First-principles data

compound & space group & case & method & remark & result & experiment \\
\hline
Fe3Si & Fm-3m & - & GGA-PBE & - & near-Fermi-level density of states (DOS, window half-width ≈ 0.2 eV) 0.756 states/eV per atom; Fermi-surface average of vF 2.565 10⁵ m/s; spin polarization ratio near the Fermi energy -8.56 %; largest atomic spin magnetic moment 2.525 μ_B & ordered moment = 1.35 μB (DO3 ordered, for Fe, polarized neutron diffraction) \\
CeOPRu (100) surface & No. 129 & 6.0 Å thick layer & GGA-PBEsol & - & net magnetic moment μ 0.11 μB per atom & - \\
β-indium monoselenide & - & ultrathin sheet, 1L & PBE+D3 & - & computed VBM–CBM gap 1.77 eV & bulk InSe (P63/mmc): band gap = 1.28 eV \\
SSeSn & No. 156 & ultrathin sheet, 3 layers thick & DFT-LDA & doubtful & ionization potential (IP) 6.11 eV & - \\
BiSbTe₃ & - & ultrathin sheet & GGA-PBE & - & ionization potential (IP) 5.20 eV & - \\
S₂Se₂TaW & No. 156 & substitutional Bi on the Ta site (next to 3 S and 3 Se), 1 of 6 replaced & r2SCAN+rVV10 & doubtful: it includes the strain energy of another functional's geometry & energy of substitution 4.90 eV & - \\
NbS₃TeW & No. 156 & neutral vacant Te site, supercell of 24 atoms & PBE+D3(BJ) & - & mean outward displacement of first-shell atoms from the defect site 0.000 angstrom; max. displacement of host atoms 0.516 angstrom & - \\
tungsten (110) surface & No. 229 & 4.5 Å thick layer & GGA-PBEsol & - & mean nearest-neighbour (NN) spacing 2.586 angstrom; film thickness measured between the outermost atomic centers 2.050 angstrom; minimum distance between any two atoms 2.586 angstrom & - \\
Ga5PAs4 & Cm & Ge substituting for As (site 1 of 4), 1 in 20 & r2SCAN+D3(BJ)-ATM & doubtful & energy of substitution 1.42 eV & - \\
Ba2TiNbO6 & P4/mmm & neutral Ti-on-Ba antisite, 30-atom cell & r2SCAN meta-GGA & - & mean outward displacement of first-shell atoms from the defect site -0.007 angstrom; max. displacement of host atoms 0.152 angstrom & - \\
CsLuS₂ (112̄0) surface & No. 166 & 7.9 Å thick layer & GGA-PBEsol & - & specific surface energy 0.53 J m⁻² & - \\
Au₂Cu & No. 164 & substitutional Fe on the Cu site, 1 of 9 replaced & SevenNet-l3i5 (machine-learned potential) & - & energy of substitution 0.92 eV & - \\
NbO₅V (100) surface & No. 31 & 7.4 Å thick layer & r2SCAN meta-GGA & - & computed VBM–CBM gap 2.34 eV & - \\
PdSeTe (112̄0) surface & No. 156 & 7.8 Å thick layer & GGA-PBEsol & - & specific surface energy 0.83 J m⁻² & - \\
GeMn₃ (111) surface & No. 221 & 8.3 Å thick layer & GGA-PBEsol & - & mean nearest-neighbour (NN) spacing 2.481 angstrom; film thickness measured between the outermost atomic centers 6.539 angstrom; minimum distance between any two atoms 2.465 angstrom & - \\
SiGe & Cm & Al substituting for Si (site 2 of 4), 1 in 16 & GGA-PBEsol & - & unit-cell parameter a 13.06 angstrom; unit-cell edge length b 3.938 angstrom; c-axis lattice parameter 6.822 angstrom; avg. dopant–NN distance (4 neighbors) 2.454 angstrom; lattice volume change on a per-atom basis 0.750 % & - \\
wurtzite boron nitride & - & substitutional Se on the N site, 1 of 18 replaced & r2SCAN+D3(BJ) & - & computed maximum gap around the Fermi energy 4.541 eV; computed energy separation between the highest filled and lowest empty states 0.000 eV & undoped BN (hexagonal, P63/mmc): band gap = 6.4 eV (approximate) \\
MgCdIn4O8 & F-43m & - & WC & doubtful & reciprocal of the direction-averaged inverse hole effective mass 7.601 m_e & - \\
ordered Si₀.₇₅Ge₀.₂₅ & No. 115 & - & r2SCAN meta-GGA & - & bulk modulus 91 GPa & - \\
Ti2VCN2 & P3m1 & (11-20) surface, 7.4 Å film & DFT-LDA & - & near-Fermi-level density of states (DOS, window half-width ≈ 0.2 eV) 0.509 states/eV per atom & - \\
Al₃CuNi (112̄0) surface & No. 164 & 6.1 Å thick layer & r2SCAN meta-GGA & doubtful & near-Fermi-level density of states (DOS, window half-width ≈ 0.2 eV) 0.429 states/eV per atom & - \\
cubic barium tin oxide & No. 221 & substitutional Y on the Ba site, 1 of 7 replaced & vdW-DF-C09 & - & computed maximum gap around the Fermi energy 0.810 eV; computed energy separation between the highest filled and lowest empty states 0.000 eV & undoped BaSnO3 (cubic perovskite, Pm-3m): band gap = 2.99 eV (single crystal, 297 K, indirect, optical transmission) \\
scheelite-type lead(II) molybdate (001) surface & - & 12.0 Å thick layer & GGA-PBEsol & - & ionization potential (IP) 6.99 eV & - \\
rutile-type iridium dioxide (100) surface & - & 11.4 Å thick layer & SevenNet-0 (machine-learned potential) & - & specific surface energy 1.14 J m⁻² & - \\
ordered Si₂.₅Sn₀.₅C₂ & No. 1 & - & TPSS & - & near-Fermi-level density of states (DOS, window half-width ≈ 0.4 eV) 0.090 states/eV per atom & - \\
Na2CuF4 & P21/c & - & vdW-DF-C09 & - & largest atomic spin magnetic moment 0.667 μ_B & - \\
tetragonal YOCl & P4/nmm & (100) surface, 9.8 Å film & GGA-PBEsol & - & computed VBM–CBM gap 4.23 eV & - \\
CIn₂La₆O & No. 123 & substitutional Cl on the O site, 1 of 4 replaced & GGA-PBE & - & unit-cell parameter a 5.215 angstrom; c-axis lattice parameter 10.46 angstrom; avg. dopant–NN distance (6 neighbors) 2.806 angstrom; lattice volume change on a per-atom basis 2.840 % & - \\
wurtzite zinc(II) oxide (101̄0) surface & No. 186 & 11.2 Å thick layer & GGA-PBEsol & - & ionization potential (IP) 5.87 eV & ionisation energy = 7.82 eV ((10-10) face) \\
Ti2CO & R-3m & (11-20) surface, 9.0 Å film & DFT-LDA & - & vacuum work function 3.44 eV & - \\
Cr₂Si₂Th & No. 139 & substitutional Hf on the Th site, 1 of 5 replaced & r2SCAN meta-GGA & doubtful: it includes the strain energy of another functional's geometry & energy of substitution 1.59 eV & - \\
Cd₂O₈SSe & No. 6 & - & MACE-MPA-0 (machine-learned potential) & - & volume per atom 13.6 Å^3/atom & - \\